DFT results

barium nickel tantalate (space group P-3m1, #164) was studied in DFT (r2SCAN), where its calculated bandgap equals 3.01 eV.
Within DFT (r2SCAN), Ti3ZrSi3Ge (space group Pm, #6) ((001) biaxial strain, ε = +1.2%) is found to have a calculated bandgap of 0.00 eV.
Within DFT-LDA, cotunnite (lead(II) chloride) (space group Pnma, #62) ((010) biaxial strain, ε = +2.25%) is found to have a calculated bandgap of 3.63 eV. In experiments on unstrained PbCl2 (orthorhombic, Pnma), the band gap is 4.86 eV (5 K, from n=1 and n=2 excitons, assumed hydrogenic, exciton series).
R8 Sn (space group R-3) was studied in DFT (PBEsol), where its volume per atom equals 30.2 A^3/atom. Measurements on Sn (I41/amd) find a volume of 27.06 Å³/atom (298 K, diffraction).